Computed values

15R-SiC, (112̄0) in-plane biaxial strain of +0.8% / r2SCAN / volume 10.5 Å3/atom [measured: unstrained SiC (P3m1): volume 10.34 Å³/atom (diffraction)]
B₇N₆Sb (space group R3m) / HSE06 / volume 7.6 Å3/atom
AuNa₃O (space group Pm3̄m), (001) in-plane biaxial strain of +3% / PBEsol+D3(BJ) / elastic strain energy 8.585 meV per atom / ⟨σ_∥⟩ (tension positive) 2.448 GPa
InAlSb2 (space group P-4m2), +1.6% biaxial strain in the (001) plane / HSE06 / volume 32.6 Å3/atom
ZnCd₃Ca (space group I4mm) / AM05 / volume 22.8 Å3/atom
MgCd2ZnO4 (space group P3m1) / r2SCAN / harmonic mean of the directional hole effective masses 0.610 m_e
L12 TiAl3 (space group Pm-3m), +1% uniaxial strain along [110], other dimensions held / HSE06 / lowest zone-centre optic mode frequency (negative when imaginary) 261.9 cm^-1
AuKCsP (space group P2₁/m) / PBEsol (remark: doubtful) / orientationally averaged electronic relative permittivity ε_r,∞ 7.308 / directionally averaged long-wavelength refractive index 2.703
AlGa₂In₂Sb₅ (space group I4̄m2) / PET-OMAD-S (machine-learned potential) / volume 31.0 Å3/atom
Al2SiTe (space group I-42d), +1.5% shear strain between [001] and [100] / PBE0 / calculated minimum direct band gap 2.214 eV / elastic strain energy 0.765 meV per atom / shear stress 0.621 GPa
cubic ZrC, uniaxial strain ∥ [111]: +1% / rev-vdW-DF2 / lowest zone-centre optic mode frequency (negative when imaginary) 417.9 cm^-1
CdGe₂Br₆ (space group C2/m) / HSE06 / calculated energy gap 3.29 eV
SnPdNi₂ (space group Cmcm), at the lattice parameters of Ni₂AuSn / rSCAN / calculated energy gap 0.00 eV
Cu₂WTa (space group Pm) / r2SCAN / Poisson's ratio (Voigt–Reuss–Hill average) 0.407 / polycrystalline P-wave velocity 4.303 km/s / transverse wave speed c_T in a polycrystalline solid 1.700 km/s / elastic Debye temperature θ_D 236.8 K
CdRb₂F₄ (space group I4/mmm) / AM05 / lowest zone-centre optic mode frequency (negative when imaginary) 23.43 cm^-1
GaCdNaTe₃ (space group Cm) / HSE06 / calculated minimum direct band gap 1.335 eV
Hf3TaCN3 (space group P3m1) / PBEsol / density of states within about 0.2 eV of the Fermi energy 0.227 states/eV per atom / Hill-averaged shear modulus G_H 167.8 GPa / E_Hill 420.6 GPa / elastic tensor component C11 551.1 GPa / elastic tensor component C12 158.4 GPa / elastic tensor component C13 140.0 GPa
MgZnTe2 (space group P-4m2), +1.5% biaxial strain in the (100) plane / DD-RSH-CAM / calculated energy gap 2.59 eV
Al₂GaZr (space group I4/mmm) / PBEsol / volume 17.2 Å3/atom
BeK₂Cs₂As₂ (space group R3̄m) / PBEsol (remark: doubtful) / orientationally averaged electronic relative permittivity ε_r,∞ 5.024 / directionally averaged long-wavelength refractive index 2.241
Pt2Mo-type Ni₂V, (010) in-plane biaxial strain of -0.8% / HSE06 / volume 10.9 Å3/atom [measured: unstrained Ni2V (Immm): volume 11.57 Å³/atom (diffraction)]
Ga₃InN₃As (space group Cm), (010) in-plane biaxial strain of +2% / r2SCAN / volume 15.1 Å3/atom
TaZr₂C₂ (space group C2/c), at the lattice parameters of Ti₂TaC₂ / HSE06 / calculated energy gap 0.00 eV
CaSr₃Cl₈ (space group I4/mmm) / SevenNet-0 (machine-learned potential) / lowest zone-centre optic mode frequency (negative when imaginary) 10.20 cm^-1